trigonal Bi2O3 (bismuth oxide) [#164] was studied in HSE06@PBE, where its theoretical VBM–CBM gap equals 2.06 eV. When Bi2O3 (α, monoclinic, P21/c) is measured, the band gap is 2.8 eV. trigonal Sr2ZrPbS6 [#164] (under 4.5 GPa) was studied in HSEsol, where its theoretical VBM–CBM gap equals 0.00 eV. trigonal AgGaOS [#156] (under 5 GPa) was studied in DFT-PBEsol, where its theoretical VBM–CBM gap equals 0.00 eV. Fe2ZrO4 [Fd-3m] was studied in DFT-PBE, where its theoretical VBM–CBM gap equals 0.00 eV. orthorhombic Li2PbSiSe4 [#25] (under 2 GPa) was studied in DFT-PBEsol, where its theoretical VBM–CBM gap equals 0.00 eV. Within DFT (r2SCAN), cubic K2MoO4 (potassium molybdate) [#227] is found to have a theoretical VBM–CBM gap of 4.92 eV. Within HSE06@PBE, WMoS3Se [P3m1] (-1.5% biaxial strain in the (0001) plane) is found to have a theoretical VBM–CBM gap of 1.25 eV. Within r2SCAN+D3(BJ), WMo3S4Se4 [P3m1] (-1% biaxial strain in the (0001) plane) is found to have a theoretical VBM–CBM gap of 0.84 eV. Within DFT-PBE, tetragonal Rb2ClBr [#123] ((001) in-plane biaxial strain of -1.5%) is found to have a theoretical VBM–CBM gap of 4.12 eV. Within rSCAN, stishovite (SiO2) [P42/mnm] is found to have a theoretical VBM–CBM gap of 6.03 eV. Measurements on it find an optical gap of 8.75 eV (single crystal, 290 K, optical absorption threshold). tetragonal PbAlS2F [#123] (+2.25% shear deformation between [001] and [100]) was studied in HSE06@PBE, where its theoretical VBM–CBM gap equals 1.00 eV. sinoite (disilicon dinitride oxide) (+2% strain along [100], no Poisson relaxation) was studied in DFT-PBE, where its theoretical VBM–CBM gap equals 4.68 eV.